compound  symmetry  system  measured  functional  remark  result
Hf2Nb2WC5  R3m  -  -  DFT (r2SCAN)  -  density of states N(E) averaged over approximately EF ± 0.2 eV 0.256 states/eV per atom
Rh2Ni  P-3m1  -  -  PET-OMat-S (machine-learned potential)  -  bulk modulus 223 GPa
Hf5Cd4Al  P4/mmm  +1.5% (001) biaxial strain, out-of-plane dimension fixed  -  PET-MAD-S 1.6 (machine-learned potential)  -  strain energy per atom 6.264 meV atom⁻¹; average in-plane stress (tensile positive) 3.223 GPa
C6H3I3  P212121  external pressure of 1.5 GPa  C6H3I3 (P212121) at ambient pressure: volume = 18.62 Å³/atom (161 K, diffraction)  rVV10  -  atomic volume 17 Å³/atom
MgSc3O  Cmcm  -  -  DFT-PBEsol  -  density of states N(E) averaged over approximately EF ± 0.2 eV 0.801 states/eV per atom
SnPt3S4Se4  P3m1  external pressure of 1 GPa  -  r2SCAN+D3(BJ)  -  atomic volume 20 Å³/atom
HI3  P21/m  external pressure of 4.5 GPa  -  HSE06+D3  -  calculated lowest direct band-gap energy E_dir 0.997 eV
NbTi2SSe5  P3m1  under biaxial strain of +3% in the (0001) plane  -  vdW-DF  -  density of states N(E) averaged over approximately EF ± 0.2 eV 0.473 states/eV per atom
ordered K0.5Li0.5Sn2Cl5  I422  external pressure of 1.5 GPa  -  DFT (r2SCAN)  doubtful: the result may have an error that comes from the set-up or the analysis  electron effective mass 0.51 m0
wurtzite MgTe  -  -4.5% axial strain along [11-20] at fixed cross-section  unstrained MgTe (β, wurtzite, P63mc): band gap = 3.49 eV (direct)  DFT (r2SCAN)  -  calculated lowest direct band-gap energy E_dir 3.169 eV
C7H11NO4  P21  external pressure of 1 GPa  -  HSE06+D3(BJ)  doubtful  electron effective mass 3.26 m0
ordered InTe0.5Se0.5  Fmmm  under biaxial strain of -1.5% in the (010) plane  -  SCAN+rVV10  -  atomic volume 29 Å³/atom